{"compound": "delafossite CuGaO₂", "space_group": "No. 166", "method": "r²SCAN", "volume [Å³ per atom]": 10.9, "measured": "volume = 11.32 Å³/atom (diffraction)"}
{"compound": "hexagonal ScCuGe", "space_group": "No. 189", "system": "(112̄1) face", "method": "learned potential, on a structure that it relaxed and DFT didn't", "adsorption energy of O by a learned potential, on a structure that it relaxed and DFT didn't [eV]": -2.07}